Computed values

Q: What does r2SCAN give for Fe3CoGa (space group #8)?
A: The maximum local magnetic moment is 2.92 μ_B, the magnetization is 1.86 T, the abs((N_↑ − N_↓)/(N_↑ + N_↓)) at EF is 26 % and the ferromagnetic stabilization energy relative to the lowest competing magnetic order is 57 meV per magnetic atom.

Q: What does r2SCAN give for MgNiGe3O8 (space group #166)?
A: The maximum local magnetic moment is 1.67 μ_B, the magnetization is 0.00 T and the ferromagnetic stabilization energy relative to the lowest competing magnetic order is -9 meV per magnetic atom.

Q: What does r2SCAN give for NaMn5Ir4As (space group #129) (remark: the magnetic order is undecided)?
A: The maximum local magnetic moment is 3.95 μ_B, the magnetization is 0.05 T, the abs((N_↑ − N_↓)/(N_↑ + N_↓)) at EF is 31 % and the ferromagnetic stabilization energy relative to the lowest competing magnetic order is -291 meV per magnetic atom.

Task: estimate the r2SCAN+U+rVV10 result for NiMo2O7 (space group P-3).
Answer: maximum local magnetic moment 1.68 μ_B, magnetization 0.00 T and ferromagnetic stabilization energy relative to the lowest competing magnetic order -10 meV per magnetic atom

Q: What does r2SCAN give for Si6O5(PO4)5 (space group #1) (remark: the magnetic order is undecided)?
A: The maximum local magnetic moment is 0.23 μ_B, the magnetization is 0.03 T and the ferromagnetic stabilization energy relative to the lowest competing magnetic order is 0.0 meV per magnetic atom.

Q: What does r2SCAN give for L21 Co2FeSi?
A: The maximum local magnetic moment is 3.10 μ_B, the magnetization is 1.59 T and the abs((N_↑ − N_↓)/(N_↑ + N_↓)) at EF is 70 %.
As measured, it has an ordered moment of 2.6 μB (L2_1 full Heusler, for Fe, 300 K, XMCD at L2) and a saturation magnetisation of 1.508 T (L21).

Q: What does r2SCAN give for KLi2Ti4Si8O24 (space group #2) (remark: the magnetic order is undecided)?
A: The maximum local magnetic moment is 0.53 μ_B, the magnetization is 0.07 T, the abs((N_↑ − N_↓)/(N_↑ + N_↓)) at EF is 100 % and the ferromagnetic stabilization energy relative to the lowest competing magnetic order is 0.0 meV per magnetic atom.

Task: estimate the r2SCAN result for Au9Ti24N16 (space group #8) (remark: the magnetic order is undecided).
Answer: maximum local magnetic moment 1.15 μ_B, magnetization 0.08 T, abs((N_↑ − N_↓)/(N_↑ + N_↓)) at EF 9 % and ferromagnetic stabilization energy relative to the lowest competing magnetic order 0.0 meV per magnetic atom

Task: estimate the r2SCAN+U result for Cu(HSO4)2 (space group #14) (remark: the magnetic order is undecided).
Answer: maximum local magnetic moment 0.78 μ_B, magnetization 0.08 T and ferromagnetic stabilization energy relative to the lowest competing magnetic order 0.0 meV per magnetic atom

Task: estimate the r2SCAN result for ordered FeAs0.25P0.75 (space group #6).
Answer: maximum local magnetic moment 1.42 μ_B, magnetization 0.00 T, abs((N_↑ − N_↓)/(N_↑ + N_↓)) at EF 2 % and ferromagnetic stabilization energy relative to the lowest competing magnetic order -97 meV per magnetic atom

Task: estimate the r2SCAN result for Ba8Ta14WTcO48 (space group #5) (remark: the magnetic order is undecided).
Answer: maximum local magnetic moment 1.70 μ_B, magnetization 0.03 T and ferromagnetic stabilization energy relative to the lowest competing magnetic order 0.0 meV per magnetic atom

Task: estimate the PBEsol result for LaFe2Si2C (space group I4/mmm).
Answer: maximum local magnetic moment 1.46 μ_B, magnetization 0.00 T, abs((N_↑ − N_↓)/(N_↑ + N_↓)) at EF 0.00 % and ferromagnetic stabilization energy relative to the lowest competing magnetic order -9 meV per magnetic atom

Task: estimate the r2SCAN result for FeNi8Ga3 (space group P4/mmm).
Answer: maximum local magnetic moment 2.84 μ_B, magnetization 0.44 T, abs((N_↑ − N_↓)/(N_↑ + N_↓)) at EF 59 % and ferromagnetic stabilization energy relative to the lowest competing magnetic order 34 meV per magnetic atom

Task: estimate the r2SCAN result for NiMoN2 (space group P63/mmc).
Answer: maximum local magnetic moment 1.38 μ_B, magnetization 0.00 T, abs((N_↑ − N_↓)/(N_↑ + N_↓)) at EF 0.00 % and ferromagnetic stabilization energy relative to the lowest competing magnetic order -112 meV per magnetic atom

Q: What does r2SCAN+rVV10 give for Mn3O2(TeO3)2 (space group #5) (remark: the magnetic order is undecided)?
A: The maximum local magnetic moment is 4.00 μ_B, the magnetization is 0.20 T and the ferromagnetic stabilization energy relative to the lowest competing magnetic order is -38 meV per magnetic atom.

Task: estimate the r2SCAN+U result for AlMoO3 (space group #11).
Answer: maximum local magnetic moment 1.72 μ_B, magnetization 0.00 T and ferromagnetic stabilization energy relative to the lowest competing magnetic order -78 meV per magnetic atom